Computed values

Within PET-OMat-S (machine-learned potential), TiTaW2 (#123) is found to have a bulk elastic modulus of 205 GPa. Within r2SCAN meta-GGA, cubic BAs (#216) is found to have a volume of 13.7 A^3/atom. In the lab, it shows a volume of 13.63 Å³/atom (diffraction).